PBEsol predicts that MgPb$_{4}$S$_{5}$ (space group Immm) has a calculated band gap of 0.4 eV.
r2SCAN+D3(BJ) gives MgSiAsP (space group I2$_{1}$2$_{1}$2$_{1}$) a calculated band gap of 1.6 eV.
Experiment gives unstrained CaMoO4 (tetragonal scheelite, I41/a) a band gap of 4.5 eV (single crystal, optical absorption). r2SCAN gives scheelite-type CaMoO4 (space group I41/a) (-0.5% biaxial strain in the (110) plane) a calculated band gap of 3.8 eV.
Experimentally, unstrained SiC (2H, P63mc) has a band gap of 3.2 eV. HSE06 gives 2H-SiC (space group P63mc) (-4.5% uniaxial strain along [0001]) a calculated band gap of 3.2 eV.
r2SCAN gives CsAlC$_{2}$S$_{6}$ (space group R$\bar{3}$) a calculated band gap of 1.2 eV.
HSE06 gives BeNaAgSiSe$_{4}$ (space group I$\bar{4}$) (-2.4% uniaxial deformation along [110]) a calculated band gap of 2.6 eV.
HSE12s gives HfZrNi4B4 (space group Cmmm) a calculated band gap of 0.0 eV.
In the lab, NaAlSi (P4/nmm) shows a band gap of 0 eV (a metal, no gap). AM05 predicts that NaAlSi (space group P$\bar{6}$m2) has a calculated band gap of 0.0 eV.
Measurements on unstrained GeO2 (rutile, P42/mnm) find a band gap of 4.68 eV (10 K, optical absorption). HSEsol predicts that alpha-PbO2-type germania (+1.5% (001) biaxial strain) has a calculated band gap of 3.7 eV.
PBEsol gives SrCaO$_{2}$ (space group P4/mmm) (4 GPa) a calculated band gap of 3.2 eV.
CAM-B3LYP gives BeCdSnSiP$_{4}$ (space group I$\bar{4}$) a calculated band gap of 4.1 eV.
r2SCAN gives WC-type ruthenium monoboride ((11$\bar{2}$0)-plane biaxial strain: +3.6%, cell clamped out of plane) a calculated band gap of 0.0 eV.
GW (G₀W₀@HSE06) predicts that K$_{3}$Ta$_{2}$BiO$_{9}$ (space group P$\bar{3}$m1) has a calculated band gap of 3.7 eV.
r2SCAN gives Cu$_{5}$Pb (space group R32) a calculated band gap of 0.0 eV.
revPBE0 predicts that monoclinic aluminium niobate (space group C2/m) (-2% (001) biaxial strain) has a calculated band gap of 6.0 eV.
HSE06 gives Cs$_{2}$NaRhI$_{4}$Br$_{2}$ (space group C2/m) (same cell size and shape as Rb$_{2}$NaRhI$_{4}$Br$_{2}$) a calculated band gap of 2.2 eV.
PBEsol predicts that Mg$_{2}$La$_{2}$Ag$_{3}$AuIn$_{2}$ (space group C2) (same cell size and shape as Mg$_{2}$La$_{2}$Ag$_{3}$AuAl$_{2}$) has a calculated band gap of 0.0 eV.
HISS gives BaMn$_{2}$Bi$_{2}$ (space group I4/mmm) (0.5 GPa) a calculated band gap of 0.8 eV.
HSE12s gives HfScCo (space group Ima2) a calculated band gap of 0.0 eV.
r2SCAN predicts that La$_{2}$Al$_{2}$Se (space group R$\bar{3}$m) has a calculated band gap of 0.0 eV.
HSE06 predicts that Sr$_{4}$SnTe$_{5}$ (space group R$\bar{3}$m) has a calculated band gap of 2.0 eV.
WC gives SrCa$_{2}$F$_{6}$ (space group P$\bar{3}$1m) (+0.8% (0001) biaxial strain) a calculated band gap of 6.8 eV.
TASK predicts that GaAl2As3 (space group I-4m2) (+2.4% biaxial strain in the (110) plane) has a calculated band gap of 2.2 eV.
HSE06 gives Li$_{2}$CaSnTe$_{2}$Se$_{2}$ (space group Fmm2) a calculated band gap of 1.6 eV.